{"formula": "Pt2CuZn", "sg": "P4/mmm", "xc": "r²SCAN", "density ρ [g/cm^3]": 15.61, "cohesive energy [eV/atom]": 4.60, "DOS at the Fermi level [per eV per atom]": 0.35}
{"formula": "Mo2NiOsP2", "sg": "P-62m", "xc": "r²SCAN", "magnetic moment [Bohr magnetons per atom]": 0.0}
{"formula": "BaHfBr6", "sg": "P63/m", "xc": "HSE06", "computed minimum direct energy gap [eV]": 4.31}
{"formula": "KAg2PS4", "sg": "I-42m", "xc": "HSE06", "computed band gap [eV]": 2.2, "observed": "optical gap = 2.92 eV (at an unstated temperature, from a Tauc plot)"}
{"formula": "HfIr6Mo", "sg": "Fm-3m", "xc": "r²SCAN", "magnetic moment [Bohr magnetons per atom]": 0.0}
{"formula": "CsMo2O8V", "sg": "P-3m1", "xc": "r²SCAN+U", "E_f [eV/atom]": -2.2}
{"formula": "Ge6Sr", "sg": "Cmcm", "xc": "r²SCAN", "magnetic moment [Bohr magnetons per atom]": 0.0}
{"formula": "UO2(OH)2·H2O", "sg": "Ima2", "xc": "HSE06", "computed band gap [eV]": 4.0}
{"formula": "CaF6Ge", "sg": "Pna21", "xc": "r²SCAN", "volume [Å³ per atom]": 13}
{"formula": "GeLi4Mn3P2", "sg": "P4mm", "xc": "r²SCAN", "volume [Å³ per atom]": 16}
{"formula": "Cr2O8V5", "sg": "C2/m", "xc": "r²SCAN+U", "magnetic moment [Bohr magnetons per atom]": 0.2}
{"formula": "BaUN3", "sg": "Pm-3m", "xc": "GGA-PBE", "volume [Å³ per atom]": 16}
{"formula": "Nb2V2O7F5", "sg": "P1", "xc": "r²SCAN+rVV10", "largest local moment [μ_B]": 0.68, "magnetic polarization J [T]": 0.00, "E(lowest non-FM order) − E(FM) [meV per magnetic atom]": -2}
{"formula": "manganese pyroarsenate", "sg": "P-31m", "xc": "r²SCAN+U", "magnetic moment [Bohr magnetons per atom]": 0.0}
{"formula": "Cl2Os4Sc2Zr3", "sg": "P-4m2", "xc": "GGA-PBE", "density ρ [g/cm^3]": 8.87, "energy above the lowest-energy combination of other phases [meV/atom]": 104, "cohesive energy [eV/atom]": 6.57, "DOS at the Fermi level [per eV per atom]": 0.42}
{"formula": "barium chromate", "sg": "I41/amd", "xc": "r²SCAN+U", "E_f [eV/atom]": -2.5, "observed": "BaCrO4 (Pnma): formation enthalpy = -1428 kJ/mol (298 K)"}